First-principles data

LDA (VWN) predicts that TlCuF4 (R-3m) has a net magnetization of 0.00 μ_B/atom.

GGA-PBEsol gives Ir3TiO8 (C2/m) (+2.4% uniaxial strain along [010]) an a-axis lattice constant of 8.961 Å, a b lattice parameter of 6.337 Å, a c-axis lattice parameter of 4.489 Å, a crystal density of 9.805 g cm⁻³, a mean nearest-neighbour (NN) spacing of 1.957 Å and a shortest O nearest-neighbour distance of 1.953 Å.

LDA gives ordered Ta0.25Nb0.75Co2 (R3m) a DOS within ~0.4 eV of E_F of 1.558 states/eV per atom and a maximum site-projected spin moment of 0.018 μ_B.

GGA-PBEsol predicts that PbGeC2 (P3m1) (on the lattice of PbSiC2) has a compression modulus of 174 GPa.

MACE-MPA-0 (machine-learned potential) gives WZr4Si5 (R-3m) a mean atomic volume of 18.7 A^3/atom.

When unstrained SiC (P3m1) is measured, the volume is 10.35 Å³/atom (diffraction). GFN1-xTB (tight binding) predicts that 21R-silicon carbide (-2% biaxial strain in the (0001) plane) has a mean atomic volume of 10.9 A^3/atom.

rVV10 gives GeBi3SbS7 (P3m1) a lowest zone-centre optic mode frequency (negative when imaginary) of -36.19 cm^-1.

GGA-PBE predicts that HfZnCu2Se4 (I-42m) (remark: without LO-TO splitting) has a top zone-centre optical mode of 228 cm^-1.

GGA-PBE predicts that Si2GeO6 (C2) (+1.5% uniaxial strain along [100], other dimensions held) has a theoretical band-gap energy of 4.52 eV.

PBE+U gives Ta2CrCsO7 (Pmc2_1) a heat of formation of -2.86 eV atom⁻¹.

PW91 gives BaFCl (P4/nmm) (on the lattice of PbFCl) an effective mass of electrons of 0.52 m₀.

rSCAN gives Li2GeMoO6 (R-3) (at 6 GPa) (remark: doubtful) an effective mass of electrons of 1.57 m₀.

GGA-PBE predicts that Mo2WTa3 (Amm2) (-0.75% uniaxial strain along [010]) has a DOS within ~0.2 eV of E_F of 0.692 states/eV per atom.

r²SCAN predicts that ordered Sn0.2Si0.8 (Imma) (on the lattice of GeSi4) has a theoretical band-gap energy of 0.00 eV.

GGA-PBEsol gives Ga3InB4O12 (R32) an effective mass of electrons of 0.43 m₀.

GGA-PBE gives Mo3VP4 (Pmm2) (+1% uniaxial strain along [001]) an a-axis lattice constant of 3.210 Å, a b lattice parameter of 6.359 Å, a c-axis lattice parameter of 5.632 Å, a crystal density of 6.684 g cm⁻³, a mean nearest-neighbour (NN) spacing of 2.436 Å and a shortest P nearest-neighbour distance of 2.421 Å.